compound, space group, method, bulk modulus [GPa], measured
Ga2Pt5Fe, Cmmm, DFT (r2SCAN), 221, -
chromium tribromide, P63/mcm, r2SCAN+U+rVV10, 15, "CrBr3 (rhombohedral layered, ambient-pressure phase, R-3): bulk modulus 23 GPa (300 K, high-pressure X-ray powder diffraction)"
Ta2FeBa3O9, P-3m1, DFT (r2SCAN), 149, -
WFe2O6, P42/mnm, r2SCAN+U, 213, -